Calculated properties

compound & space group & system & method & remark & result & experiment \\
\hline
NbTaLi$_{2}$O$_{6}$ & R3, #146 & neutral niobium vacancy defect, cell size N$_{atoms}$ = 40 & PBE & - & mean outward shift of the defect site's first shell of neighbours 0.280 Å; largest shift of a host atom 0.808 Å & - \\
TiW2SSe5 & - & sheet & PBE & - & energy of mixing from Ti3SSe5 and W3SSe5 as such sheets 24.92 meV/atom & - \\
tolbachite (CuCl2) & C2/m & - & r²SCAN+D3(BJ) & - & lattice constant a 6.778 Å; lattice constant b 3.300 Å; lattice constant c 6.525 Å; density 3.484 g/cm³; mean distance to the nearest neighbour 2.277 Å; β of the conventional cell 118.6 ° & a = 6.897, b = 3.296, c = 6.816 Å (monoclinic layered, 293 K, x-ray powder diffraction, on the paper's own axes), density 3.42 g/cm³ (tolbachite, X-ray) \\
SnSiGe$_{2}$ & R3m, #160 & neutral oxygen interstitial, 32-atom host supercell, chemical potentials taken from the elemental phases & r2SCAN & doubtful: it includes the strain energy of another functional's geometry & formation energy -2.55 eV & - \\